DFT results

L12 LuAl3 (space group Pm-3m), +2% biaxial strain in the (001) plane by PET-OMAD-S (machine-learned potential) → softest optical mode frequency at q = 0 (negative if unstable) 156.8 cm⁻¹
orthorhombic LaScO₃ (space group Pnma, orthorhombic) by r²SCAN → calculated VBM–CBM gap 4.6 eV [experiment: band gap = 6.0 eV (onset of optical conductivity)]
Mn5Fe3 (space group I4/mmm) by MACE-MPA-0 (machine-learned potential) → V/N 11 Å3/atom
cristobalite-type AlPO₄ (space group I4̄, tetragonal) by PET-MAD-S 1.6 (machine-learned potential) → Hill-averaged shear modulus G_H 24.58 GPa, Hill Young's modulus E_H 57.45 GPa, elastic modulus C11 78.41 GPa, elastic modulus C12 -15.20 GPa, elastic modulus C13 18.34 GPa, elastic modulus C33 63.06 GPa [experiment: AlPO4 (berlinite, P3121): shear modulus = 33 GPa (single crystal, 298 K, isotropic average)]